Sn2SrBaSe6 (Amm2) was studied in DFT (LDA), where its cell volume per atom equals 26.1 A^3/atom.
Within DFT-HSE06, Al3PAs2 (I4/mmm) (remark: doubtful: it includes the strain energy of another functional's geometry) is found to have a heat of formation of -0.30 eV atom⁻¹.
Within DFT-r2SCAN, cubic perovskite MoBaO3 (Pm-3m) is found to have an a-axis length of 4.039 Å, a ρ_calc of 7.090 g cm⁻³, an average nearest-neighbor distance of 2.187 Å, a distance from barium to the closest atom in its first coordination shell of 2.856 Å and a maximum first-shell Ba–neighbour separation r_max of 2.856 Å. When it is measured, a = 4.04 Å (perovskite type) and the density is 7.08 g/cm³ (cubic perovskite, theoretical density).
VCdAg2S2Te2 (Fmm2) was studied in DFT-r2SCAN, where its DOS near E_F (about ±0.2 eV) equals 0.221 states/eV per atom, its spin polarization near the Fermi level equals 52.32 % and its largest local magnetic moment (spin contribution) equals 1.270 μ_B.
Al6Sc2Y (P6/mmm) was studied in DFT-PBEsol, where its heat of formation equals -0.47 eV atom⁻¹.
Co2HfB2 (I4/mmm) was studied in DFT-PBEsol (remark: without LO-TO splitting), where its maximum zone-center phonon frequency (no LO-TO splitting) equals 587 cm-1.
Within DFT-PBEsol, Mg3ZnO4 (P-6m2) (-0.75% biaxial strain in the (0001) plane) is found to have a cell volume per atom of 11.0 A^3/atom.
NiP2O6 (C2/m) was studied in DFT-PBEsol, where its minimum optical phonon frequency ω_min at the Γ point (imaginary modes negative) equals 113.0 cm-1.
PtRu3Y2 (R-3m) was studied in PBEsol+DMFT, where its calculated E_gap equals 0.00 eV.
Ni2AuTa (I4/mmm) was studied in DFT-PBEsol, where its DOS near E_F (about ±0.2 eV) equals 1.026 states/eV per atom, its average v_F equals 1.844 10⁵ m/s, its Hill shear modulus equals 68.58 GPa, its isotropic Young's modulus in the Voigt–Reuss–Hill (VRH) scheme equals 187.4 GPa, its elastic tensor component C11 equals 309.1 GPa and its elastic tensor component C12 equals 192.7 GPa.
Within r²SCAN+D3(BJ), Mo2ZrWS8 (P-6m2) is found to have a DOS near E_F (about ±0.4 eV) of 0.135 states/eV per atom.
Within WC, ScRbSbH (P3m1) is found to have a calculated E_gap of 1.73 eV.
Within DFT-r2SCAN, AsSeCl (P2_1/m) is found to have a hole effective mass (harmonic mean over directions) of 1.143 m_0.
Hg2Cd3SeTe4 (R3m) (-2.4% equibiaxial strain in (10-10)) was studied in DFT-HSE06, where its calculated E_gap equals 0.60 eV.
Within DFT-HSE06, K2SnZn2Te4 (C2/m) is found to have a mean distance between the potassium site and the 14 closest atoms of 3.986 Å.
NbTe (P-6m2) was studied in PBEsol+DMFT, where its largest local d moment surviving at long times in the paramagnet equals 0.162 μ_B, its max. d-shell μ_inst equals 1.799 μ_B and its quasiparticle mass renormalization equals 1.156.
Zn3Hg3Se2S2Te2 (Cm) was studied in r²SCANh, where its calculated E_gap equals 0.91 eV.
Within RPA@r²SCAN, AlRh (P4/mmm) is found to have a heat of formation of -1.11 eV atom⁻¹. Experimentally, AlRh (Pm-3m) has a formation enthalpy of -212.7 kJ/mol (powder, direct synthesis calorimetry).
SnMn3Ge2 (P6/mmm) was studied in DFT-PBEsol, where its cell volume per atom equals 15.4 A^3/atom.
Within DFT-PBEsol, ScGe (P2_1/m) is found to have a cell volume per atom of 18.6 A^3/atom.
Within DFT-HSE06, GeSi3 (P2/m) (-0.5% biaxial strain in the (010) plane) is found to have a calculated E_gap of 0.73 eV.
bct Si (I4/mmm) was studied in PBEsol on HSE06 bands + spin-orbit coupling (remark: doubtful), where its electron mobility (directional average, 300 K) equals 1391 cm2/V·s, its basal-plane electron mobility at room temperature equals 1649 cm2/V·s, its mobility of electrons parallel to the c axis at room temperature equals 876.0 cm2/V·s, its μ_e along the stress axis at room temperature equals 876.0 cm2/V·s, its average electron mobility perpendicular to the stress at room temperature equals 1649 cm2/V·s and its hole mobility at room temperature averaged over x, y and z equals 803.2 cm2/V·s. As measured, Si (Fd-3m) has an electron mobility of 0.15 m²/(V s) (300 K, pure) and an electron mobility of 1450 cm²/(V s) (bulk). As measured, Si (diamond structure, Fd-3m) has an electron mobility of 1400 cm²/(V s) (293 K). As measured, Si (phase not stated) has a hole mobility of 480 cm²/(V s) (300 K, heavy holes).
AlV6Ge (Amm2) was studied in r²SCAN+rVV10, where its DOS near E_F (about ±0.2 eV) equals 0.697 states/eV per atom.
Within DFT (LDA), Pt3Pd3Hf2 (Fmmm) (remark: doubtful: it includes the strain energy of another functional's geometry) is found to have a ΔE_mix vs. Pm-3m HfPd3 and Pm-3m HfPt3 of -24.05 meV atom⁻¹.
Within DFT-HSE06, PdRuTi4 (P4/mmm) is found to have an elastic tensor component C44 of 92.99 GPa, a Voigt-Reuss-Hill Poisson ratio ν_VRH of 0.277, a polycrystalline longitudinal sound velocity of 6.354 km/s, a S-wave velocity of the polycrystalline material of 3.529 km/s and a Debye temperature from elastic constants of 470.4 K.
Nb3C2 (P-3m1) was studied in DFT-PBEsol, where its product of resistivity and electron mean free path along the c direction equals 20.86 10⁻¹⁶ Ω m².
InGaAl2Sb4 (P-4m2) was studied in DFT-PBEsol, where its heat of formation equals -0.10 eV atom⁻¹.
Mo2Al (P-3m1) was studied in DFT-HSE06 (remark: without LO-TO splitting), where its maximum zone-center phonon frequency (no LO-TO splitting) equals 314 cm-1.
Within DFT-PBEsol, Cd2Si2PSb3 (C2) is found to have a hole effective mass (harmonic mean over directions) of 0.089 m_0, a Hill shear modulus of 26.63 GPa, an isotropic Young's modulus in the Voigt–Reuss–Hill (VRH) scheme of 69.15 GPa, a maximum phonon frequency at Γ (simulation cell) of 428.5 cm-1, a Voigt-Reuss-Hill Poisson ratio ν_VRH of 0.298 and a polycrystalline longitudinal sound velocity of 4.236 km/s.
In3Mg (I4/mmm) (lattice parameters set to TiIn3 values) was studied in DFT-r2SCAN (remark: without LO-TO splitting), where its maximum zone-center phonon frequency (no LO-TO splitting) equals 230 cm-1.
FrNa2AsS4 (I-42m) (+1.5% biaxial strain in the (100) plane) was studied in PET-MAD-S 1.6 (machine-learned potential), where its cell volume per atom equals 30.0 A^3/atom.
Within DFT-PBEsol, trigonal BaSi2 (P-3m1) ([0001] axis strained uniaxially by -1.2%) is found to have a DOS near E_F (about ±0.2 eV) of 0.394 states/eV per atom, an average v_F of 5.858 10⁵ m/s, an energy difference ΔE with respect to the unstrained lattice of 0.593 meV atom⁻¹ and a σ (uniaxial, tension positive) of -0.739 GPa.